Compound & Space group & System & Method & Remark & Calculated minimum direct band gap [eV] & expt. \\
\hline
Y2InGaO6 & P-6m2 & - & GW (G₀W₀@PBE) & - & 4.128 & - \\
Ba3Sn2TiO9 & P4/mmm & - & DFT-HSE06 & - & 3.174 & - \\
SiSn & P6_3mc & - & DFT-HSE06 & - & 0.658 & - \\
cadmium(II) chloride & R-3m & ε_biax = +2% in the (0001) plane & HSE06@PBE & - & 4.672 & unstrained CdCl2 (R-3m): band gap = 6.4 eV (single crystal, near-normal-incidence reflectance) \\
CdAl2Se2Te2 & C2 & +3% biaxial strain in the (001) plane, other dimensions held & DFT-PBEsol & - & 1.430 & - \\
Sn2SSe & Amm2 & ε_biax = -0.5% in the (001) plane & rev-vdW-DF2 & doubtful & 0.897 & - \\
PbBi2Se4 & - & isolated sheet, uniaxially strained in-plane by +3%, normal to a shortest lattice vector, remaining dimensions unchanged & DFT-r2SCAN & - & 1.383 & - \\
Cs2HfS3 & P21/m & -1.5% uniaxial strain along [001] & DFT-PBEsol & - & 1.462 & - \\
cesium chloride & F-43m & - & HSE06@PBE & - & 5.960 & CsCl (Pm-3m): band gap = 8.0 eV \\
CdZnTe2 & P3m1 & under biaxial strain of +3% in the (0001) plane, other dimensions fixed & PBE+SOC & - & 0.440 & - \\
Sc3InN4 & P2_1/m & - & DFT-PBEsol & - & 0.851 & - \\
GeSiO4 & C2/m & at 6 GPa & vdW-DF-cx & - & 3.067 & - \\
BiSbSeTe2 & Cm & - & LAK & - & 0.563 & - \\
GeSi7 & Pmm2 & - & GW (G₀W₀@PBE) & - & 1.168 & - \\
CdZnS2 & P3m1 & under biaxial strain of +1% in the (0001) plane, other dimensions fixed & DFT-PBEsol & - & 1.237 & - \\
AgAsO3 & C2/c & - & PBE0@PBE & - & 3.091 & - \\
OsSnO & Pmn21 & - & DFT-PBE & doubtful: it relaxed to a cell whose proportions differ from the given one's by over 8% & 0.294 & - \\
CsH2PO4 & P21 & -2.4% biaxial strain in the (001) plane & DFT-HSE06 & - & 7.343 & - \\
WMoS2Se2 & - & isolated sheet & DFT-PBE & - & 1.746 & - \\
AlGa3O6 & R-3 & - & DFT (LDA) & - & 3.840 & Al0.5Ga1.5O3 (alloy, monoclinic beta, C2/m): band gap = 5.15 eV (film, XPS energy loss onset) \\
pyrite-type magnesium ditelluride & - & ε_biax = +0.75% in the (111) plane & HSE06@PBE & - & 1.810 & - \\
alpha-lithium nitride & - & uniaxially strained by +0.5% along [0001] & BLYP & - & 1.520 & - \\
lithium hexafluoroarsenate & R-3 & uniaxially strained by -1% along [11-20] & DFT-r2SCAN & - & 5.890 & - \\
CdZnSn2O6 & R3 & - & PBE0@PBE & - & 3.450 & - \\
LuAP & R3m & - & SCAN & - & 4.470 & - \\
PbGe2SiO8 & P3 & - & DFT (LDA) & - & 1.665 & - \\
Li2SnN2 & P-3m1 & - & HSE06@PBE & - & 3.365 & - \\
orthorhombic tridymite (silicon dioxide) & C222_1 & - & PBE0 & - & 8.096 & SiO2 (P42/mnm): optical gap = 8.75 eV (single crystal, 290 K, optical absorption threshold) \\
Li2Ca2AsSb & P4mm & - & GW (G₀W₀@PBEsol) & - & 1.764 & - \\
zinc-blende SiGe & - & - & DFT-HSE06 & - & 2.528 & - \\
WMo3Te8 & P-6m2 & - & MS2 & - & 0.844 & - \\
InAlSb2 & P3m1 & - & DFT-HSE06 & - & 1.020 & - \\